Calculated properties

Within HSE06 hybrid DFT, titanium diselenide [Pnma] (remark: doubtful: it relaxed to a cell whose proportions differ from the given one's by over 8%) is found to have a theoretical bandgap of 0.42 eV. Measurements on TiSe2 (1T, normal state (1x1x1), P-3m1) find a band gap of 0.07 eV (300 K, earlier equilibrium experiments). Within r2SCAN0, Au3NbTe4 [P-43m] (-2% biaxial strain in the (110) plane) is found to have a theoretical bandgap of 2.28 eV. Within HSE06 hybrid DFT, ordered HgSe0.25Te0.75 [P3m1] is found to have a theoretical bandgap of 0.00 eV. La2Sc2Ge2N [I4/mmm] was studied in MS-PBEl, where its theoretical bandgap equals 0.00 eV. Within HSE06 hybrid DFT, Sn6STe5 [P-3m1] (under 1 GPa pressure) is found to have a theoretical bandgap of 0.00 eV. ordered CuScS0.5Te1.5 [C2] (+0.5% equibiaxial strain in (100)) was studied in optPBE-vdW, where its theoretical bandgap equals 0.00 eV. NaAgF6 [R-3m] (at 1.5 GPa) was studied in mBEEF, where its theoretical bandgap equals 1.64 eV. Within AM05, K2SnH6 [Fm-3m] is found to have a theoretical bandgap of 1.11 eV.